{"formula": "ZnHgSeTe", "sg": "Pmm2", "case": "-1% biaxial strain in the (100) plane", "xc": "DFT (PBE)", "longest distance from Se to its first shell of neighbours [Å]": 2.712, "strain normal to the (100) plane [%]": 0.836}
{"formula": "monoclinic Ti5Nb2N7", "sg": "C2/m", "case": "+0.75% biaxial strain parallel to (010)", "xc": "DFT (PBE)", "volume [Å³ per atom]": 10.0}
{"formula": "trigonal PbGe2SnTe5", "sg": "P3m1", "xc": "rev-vdW-DF2", "lattice constant a [Å]": 4.266, "lattice constant c [Å]": 17.23, "density [g/cm³]": 6.784, "mean distance to the nearest neighbour [Å]": 2.957, "shortest distance from Te to its first shell of neighbours [Å]": 2.875, "longest distance from Te to its first shell of neighbours [Å]": 3.132}
{"formula": "CdZn4S4Te", "sg": "R3m", "case": "+2% biaxial strain in the (0001) plane, other dimensions held", "xc": "Stillinger-Weber (force field)", "energy relative to the unstrained cell [meV/atom]": 13.24, "mean in-plane stress, positive in tension [GPa]": 4.428}
{"formula": "rhombohedral SnTiC2", "sg": "R-3m", "case": "at 6 GPa", "xc": "DFT (PBE)", "density of states within about 0.2 eV of the Fermi level [states/eV per atom]": 0.215, "mean Fermi velocity [10⁵ m/s]": 5.260}
{"formula": "BaTiO3", "sg": "Amm2", "case": "-0.75% biaxial strain in the (010) plane", "measured": "unstrained BaTiO3 (Amm2): highest zone-centre phonon = 532 cm⁻¹ (Raman scattering)", "xc": "DFT (PBEsol)", "remark": "without LO-TO splitting", "highest zone-center phonon [cm⁻¹]": 507}
{"formula": "Zr3HfSe8", "sg": "Pmm2", "xc": "PBE+D3(BJ)", "volume [Å³ per atom]": 25.8}
{"formula": "rhombohedral Sc4In3N7", "sg": "R-3m", "case": "R-3m-ordered, unlike-pair fraction 43%", "xc": "PET-OMAD-S (machine-learned potential)", "shear modulus (Hill average) [GPa]": 108.2, "Young's modulus (Hill average) [GPa]": 272.0, "energy relative to the R3m order [meV/atom]": 8.033, "Poisson's ratio (Hill average)": 0.257, "longitudinal speed of sound in a polycrystal [km/s]": 7.256, "transverse speed of sound in a polycrystal [km/s]": 4.148}
{"formula": "B1 NaBr", "measured": "band gap = 7.5 eV (NaCl structure, approximate value)", "xc": "DFT (PBEsol)", "calculated band gap [eV]": 4.07}
{"formula": "orthorhombic TiGeSi", "sg": "Fdd2", "case": "sheared by +2.4% between the [100] and [001] axes", "xc": "PET-OMAD-S (machine-learned potential)", "energy relative to the unstrained cell [meV/atom]": 2.366, "shear stress [GPa]": 2.186}
{"formula": "body-centered cubic Mo", "measured": "bulk modulus = 261 GPa (bcc)", "xc": "DFT (PBEsol)", "bulk modulus [GPa]": 280}
{"formula": "monoclinic Ru2PtIrSi4", "sg": "Pm", "xc": "MACE-MPA-0 (machine-learned potential)", "shear modulus (Hill average) [GPa]": 92.48, "Young's modulus (Hill average) [GPa]": 239.1}